Calculated properties

BeTe (F-43m), +2.25% shear strain between [110] and [001]
functional: PBEsol+SOC
theoretical electronic band gap: 1.5 eV
measured: unstrained BeTe (zincblende, F-43m): band gap 2.7 eV

Cd2HgS3 (Cmc21, #36)
functional: DFT-PBEsol
lowest q = 0 optical phonon frequency ν_opt (minus sign if imaginary): 31.38 cm-1
average κ_L at 300 K: 2.307 W/m·K
κ_l,avg (300 K, no isotope scattering): 2.332 W/m·K

AlB2-type MnB2, +3.38% shear strain between [0001] and [11-20]
functional: PBEsol+SOC
average DOS within approximately ±0.4 eV of the Fermi level: 0.270 states/eV per atom
highest spin magnetic moment among all atomic sites: 2.375 Bohr magnetons
magnitude of the largest atomic orbital magnetic moment: 0.003 Bohr magnetons
measured: unstrained MnB2 (P6/mmm): ordered moment 2.6 μB (for Mn, 77 K)

Zr3CuPtNiAl3 (P-6, #174)
functional: MACE-MPA-0 (machine-learned potential)
bulk modulus: 130 GPa

hexagonal Fe3Sn
functional: DFT-PBEsol
theoretical electronic band gap: 0.0 eV

CuInSb (P3m1, #156)
functional: MS2
average DOS within approximately ±0.2 eV of the Fermi level: 0.417 states/eV per atom
average electron speed at the Fermi level: 10.58 10⁵ m/s

MgCd2SeTe2 (Cm, #8)
functional: PET-MAD-S 1.6 (machine-learned potential)
shear modulus (VRH average): 13.37 GPa
E_VRH: 36.10 GPa
Poisson's ratio (Voigt–Reuss–Hill average): 0.350
longitudinal wave velocity of the polycrystalline aggregate: 3.408 km/s
S-wave velocity of the polycrystalline material: 1.637 km/s
θ_D^el: 172.0 K

MgBe2F6 (P-31m)
functional: hybrid DFT (HSE06)
theoretical minimum vertical band gap: 10.99 eV